{"formula": "Se6Sn2Zr", "sg": "C2/m, no. 12", "xc": "LDA", "volume [Å³ per atom]": 24.5}
{"formula": "Ti4CN3", "sg": "Cmmm", "xc": "AM05", "volume [Å³ per atom]": 9.4}
{"formula": "Ba2HgIn", "sg": "Fm-3m, no. 225", "xc": "GGA-PBEsol", "volume [Å³ per atom]": 35.4}
{"formula": "FInO3Se", "sg": "P21/m, no. 11", "xc": "SevenNet-l3i5 (machine-learned potential)", "volume [Å³ per atom]": 15.8}
{"formula": "SSnTe", "sg": "C2/m, no. 12", "case": "-1.6% biaxial strain in the (100) plane", "xc": "r²SCAN+rVV10", "volume [Å³ per atom]": 28.3}
{"formula": "WC-type niobium mononitride", "sg": "P-6m2, no. 187", "case": "-2% uniaxial strain along [11-20]", "xc": "PET-OMat-S (machine-learned potential)", "volume [Å³ per atom]": 11.0, "measured": "unstrained NbN (P-6m2): volume = 10.44 Å³/atom (diffraction)"}
{"formula": "Cs2H4Sr", "sg": "I4/mmm, no. 139", "xc": "GGA-PBEsol", "volume [Å³ per atom]": 25.0}
{"formula": "Rh3Ta", "sg": "P63/mmc, no. 194", "xc": "SevenNet-0 (machine-learned potential)", "volume [Å³ per atom]": 14.9, "measured": "Rh3Ta (Pm-3m): volume = 14.38 Å³/atom (diffraction)"}
{"formula": "HfO8Sn2Zr", "sg": "Immm, no. 71", "xc": "GGA-PBEsol", "volume [Å³ per atom]": 12.4}
{"formula": "AlGaO2S2Zn", "sg": "C2, no. 5", "xc": "HSE06", "volume [Å³ per atom]": 16.6}
{"formula": "CH3Cl", "sg": "Cmc21, no. 36", "case": "at 1.5 GPa", "xc": "HSE06+D3", "volume [Å³ per atom]": 10.7}
{"formula": "AuCuIn4", "sg": "I422, no. 97", "xc": "HSE06", "volume [Å³ per atom]": 21.1}
{"formula": "Ca4Co2NiPtN4", "sg": "Fmmm", "xc": "GGA-PBEsol", "volume [Å³ per atom]": 14.7}
{"formula": "BrClCs2", "sg": "P4/mmm, no. 123", "xc": "SCAN+rVV10", "volume [Å³ per atom]": 44.5}
{"formula": "PdSb2", "sg": "Pnnm", "case": "+2.4% uniaxial strain along [010]", "xc": "PET-OMAD-S (machine-learned potential)", "volume [Å³ per atom]": 23.5, "measured": "unstrained PdSb2 (Pa-3): volume = 22.45 Å³/atom (diffraction)"}
{"formula": "N4NbRuZr2", "sg": "Pmm2, no. 25", "xc": "r²SCAN", "volume [Å³ per atom]": 11.6}
{"formula": "MoSi2W", "sg": "P21/m, no. 11", "xc": "optPBE-vdW", "volume [Å³ per atom]": 14.5}
{"formula": "10H-SiC", "sg": "P3m1", "case": "-1% uniaxial strain along [0001]", "xc": "r²SCAN", "volume [Å³ per atom]": 10.2, "measured": "unstrained SiC (P3m1): volume = 10.34 Å³/atom (diffraction)"}
{"formula": "Al9Nb2W", "sg": "Fmmm, no. 69", "xc": "OFR2", "volume [Å³ per atom]": 15.3}
{"formula": "BaGa2Sn3", "sg": "P6/mmm, no. 191", "xc": "optB88-vdW", "volume [Å³ per atom]": 30.0}
{"formula": "gold", "sg": "Fm-3m, no. 225", "case": "-1.5% uniaxial strain along [001]", "xc": "r²SCAN+SOC", "remark": "doubtful: the k-mesh, or the interpolation on it, may be too coarse", "volume [Å³ per atom]": 17.4, "measured": "unstrained Au (Fm-3m): volume = 16.88 Å³/atom (293 K, diffraction)"}
{"formula": "WO2", "sg": "Fm-3m", "case": "-0.5% biaxial strain in the (001) plane", "xc": "HSE06", "volume [Å³ per atom]": 10.0, "measured": "unstrained WO2 (P21/c): volume = 11.09 Å³/atom (diffraction)"}
{"formula": "Cu6GaGe", "sg": "P-6m2, no. 187", "xc": "r²SCAN", "volume [Å³ per atom]": 12.3}
{"formula": "rhenium diboride", "sg": "R-3m, no. 166", "case": "-0.8% biaxial strain in the (10-10) plane", "xc": "BEEF-vdW", "volume [Å³ per atom]": 8.9, "measured": "unstrained ReB2 (P63/mmc): volume = 9.08 Å³/atom (diffraction)"}
{"formula": "Al4Ir3Pt", "sg": "P4/mmm, no. 123", "xc": "PET-OMAD-S (machine-learned potential)", "volume [Å³ per atom]": 13.7}
{"formula": "Ag2Ca", "sg": "Imma, no. 74", "case": "-3% biaxial strain in the (010) plane", "xc": "HSE06", "volume [Å³ per atom]": 23.1, "measured": "unstrained Ag2Ca (Imma): volume = 23.05 Å³/atom (diffraction)"}
{"formula": "BrCl2HfI", "sg": "Pc, no. 7", "xc": "rVV10", "volume [Å³ per atom]": 32.3}
{"formula": "CuLuSi", "sg": "P63mc, no. 186", "case": "+1% biaxial strain in the (0001) plane", "xc": "HSE06", "volume [Å³ per atom]": 17.6, "measured": "unstrained CuLuSi (P63/mmc): volume = 17.33 Å³/atom (diffraction)"}
{"formula": "AlBNP", "sg": "P3m1, no. 156", "case": "at 15 GPa", "xc": "LDA", "volume [Å³ per atom]": 10.4}
{"formula": "OSc4Se3", "sg": "Cmmm, no. 65", "xc": "r²SCAN+D3(BJ)", "volume [Å³ per atom]": 17.8}
{"formula": "Bi2CoO6", "sg": "P-31m, no. 162", "xc": "HSE06", "volume [Å³ per atom]": 12.7}
{"formula": "In2La5LuN2", "sg": "I4/mmm, no. 139", "xc": "LDA", "volume [Å³ per atom]": 24.3}